First-principles data

When Au₄TeSeS₆ (P1) is calculated with r2SCAN, the average volume per atom is 25 A^3/atom.

When C₆H₆S₆ (P2₁/c) (+0.8% uniaxial strain along [010]) is calculated with PET-OMat-S+D3(BJ) (machine-learned potential), the average volume per atom is 13 A^3/atom. When unstrained C6H6S6 (P21/c) is measured, the volume is 14.51 Å³/atom (293 K, diffraction).

When PbAg2SnS4 (I222) (started as I222 (form 1)) is calculated with PBEsol, the average volume per atom is 23 A^3/atom.

When D03 Cu₃Sn is calculated with HSEsol, the average volume per atom is 14 A^3/atom. As measured, Cu3Sn (Cmcm) has a volume of 14.29 Å³/atom (293 K, diffraction).

When Hf₂Ta₆SiGe₃ (C2) is calculated with PET-OMat-S (machine-learned potential), the average volume per atom is 17 A^3/atom.

When Ba₂CuInO₃S (P4/nmm) is calculated with vdW-DF, the average volume per atom is 19 A^3/atom.

When V8Nb (I4/mmm) is calculated with r2SCAN, the average volume per atom is 14 A^3/atom.

When S₂As₂O₉ (P2₁/c) (at 0.5 GPa) is calculated with rVV10, the average volume per atom is 14 A^3/atom. In experiments on S2As2O9 (P21/c) at ambient pressure, the volume is 14.13 Å³/atom (diffraction).

When Nb₂CrMo (P4/mmm) is calculated with PBEsol, the average volume per atom is 15 A^3/atom.

When In2GaPSb2 (I-4m2) is calculated with revTPSS, the average volume per atom is 30 A^3/atom.

We ran r2SCAN on Na₂CuSbS₄ (Amm2) and found that its average volume per atom is 25 A^3/atom.

When RbTaI₆ (C2/m) is calculated with HSE06+D3, the average volume per atom is 45 A^3/atom.